Formula, Space group, System, Theory, Volume [Å³ per atom], experimental value
PtRu₂CoSi₄, Pm, -, PBEsol, 13, -
WSiC2, P3m1, -, LDA, 11, -
YLuGaN₃, P3m1, -, PET-OMAD-S (machine-learned potential), 12, -
HfTi₃O₈, P2/m, -0.5% equibiaxial strain in (100), LDA, 11, -
Zn₆Sb₃BrCl₂, P31m, -, PBE+D3(BJ), 28, -
ScLuO₃, R3, -, PBE, 13, -
CdHg₂Te₃, C2, -, rev-vdW-DF2, 32, -
Co₄NiSi₁₀, C2/m, "ε_[010] = -1.2%, uniaxial", PBE, 13, -
Cs3K2Cl5, P4/mmm, -, PET-MAD-S 1.6 (machine-learned potential), 32, -
TaNiSi, F4̄3m, -, LAK, 15, -
hcp Ag, P63/mmc, -, PBE+D3, 17, volume 17.81 Å³/atom (diffraction)
MnVO₂S₂, Pm, P = 12 GPa, PBEsol, 12, -
Na₂LiF₃, P3̄m1, -1% equibiaxial strain in (0001), PBE, 11, -
covellite CuS, P63/mmc, -, r2SCAN+D3(BJ), 16, "volume 16.96 Å³/atom (295 K, diffraction)"
WO3, Pm-3m, -, rev-vdW-DF2, 14, WO3 (P21/c): volume 13.24 Å³/atom (diffraction)
TaAl₃, Imm2, -, SevenNet-l3i5 (machine-learned potential), 16, "TaAl3 (I4/mmm): volume 15.75 Å³/atom (293 K, diffraction)"